First-principles data

| Crystal | Symmetry | Case | Method | Average volume per atom [Å³/atom] | observed |
|---|---|---|---|---|---|
| Cd2Pb | P63/mmc | at a pressure of 6 GPa | DFT (PBE) | 23.8 | - |
| ordered In0.5Ga0.5N | P3m1 | uniaxial strain ∥ [0001]: +2.4% | AM05 | 13.6 | - |
| D022 TaAl3 | - | - | DFT (PBE) | 16.0 | volume = 15.75 Å³/atom (293 K, diffraction) |
| Ta2O5 | I4/mmm | - | WC | 18.8 | Ta2O5 (Pmmm): volume = 12.73 Å³/atom (diffraction) |